crystal & space group & case & method & mean atomic volume [Å³/atom] & lab value \\
\hline
hexagonal AuCaP & P6_3/mmc, no. 194 & - & rMS-RPBEl & 21.4 & volume 20.47 Å³/atom (diffraction) \\
CsNaTa2O6 & Fm-3m & - & LDA & 12.7 & - \\
rhombohedral ordered ScTe0.5S0.5 & R-3m, no. 166 & - & r²SCAN+rVV10+SOC & 21.0 & - \\
HfTiSi4C6 & Cm & - & PBEsol & 11.6 & - \\
rhombohedral TiAg3F7 & R3m, no. 160 & - & PET-MAD-S 1.6+D3(BJ) (machine-learned potential) & 12.9 & - \\
tetragonal Al2In2La & I4/mmm, no. 139 & - & MACE-MPA-0 (machine-learned potential) & 24.6 & - \\
zinc blende ZnSe & - & under uniaxial strain of -3% in the [111] direction & PET-MAD-S 1.6 (machine-learned potential) & 22.4 & unstrained ZnSe (F-43m): volume 22.55 Å³/atom (diffraction) \\
rhombohedral AlBiO3 & R3c, no. 161 & - & PBEsol & 11.0 & - \\
CsIrO2 & R-3m & - & PBEsol & 14.6 & - \\
rhombohedral ScLaS2 & R3m, no. 160 & - & r2SCAN & 21.7 & - \\
tetragonal W3Ta2Ti & P4/mmm, no. 123 & - & optB86b-vdW & 16.5 & - \\
hexagonal TiMoWC3 & P-6, no. 174 & - & AM05 & 10.3 & - \\
monoclinic Y2SrF8 & C2/m, no. 12 & under uniaxial strain of -1% in the [001] direction & PET-MAD-S 1.6 (machine-learned potential) & 13.1 & - \\
zinc-blende BP & F-43m & -2.4% biaxial strain in the (111) plane & PET-MAD-S 1.6 (machine-learned potential) & 11.2 & unstrained BP (F-43m): volume 11.77 Å³/atom (diffraction) \\
orthorhombic PbZn2O4 & Cmmm, no. 65 & - & r2SCAN & 12.6 & - \\
cubic PbCdNa2 & F-43m, no. 216 & - & PET-OMAD-S (machine-learned potential) & 24.8 & volume 25.22 Å³/atom (diffraction) \\
HgCN2 & P21/c & - & optPBE-vdW & 16.2 & volume 15.25 Å³/atom (diffraction) \\
tetragonal Ag3Mg & I4/mmm, no. 139 & - & PBEsol & 17.0 & Ag3Mg (Pm-3m): volume 17.34 Å³/atom (diffraction) \\
trigonal YLaO3 & P3m1, no. 156 & - & PBEsol & 14.6 & - \\
tetragonal Rh2RuLaB & P4/mmm, no. 123 & - & PBEsol & 15.0 & - \\
tetragonal VTiC2 & P4/mmm, no. 123 & - & r2SCAN & 9.5 & - \\
orthorhombic SiO2 & C222_1, no. 20 & external pressure of 4 GPa & r2SCAN & 12.9 & SiO2 (C2221) at ambient pressure: volume 15.08 Å³/atom (diffraction) \\
zinc blende ZnS & - & under uniaxial strain of +1% in the [110] direction & PBEsol & 19.3 & unstrained ZnS (F-43m): volume 20.51 Å³/atom (diffraction) \\
monoclinic Ba2N2H & C2/c, no. 15 & - & PBEsol & 19.8 & - \\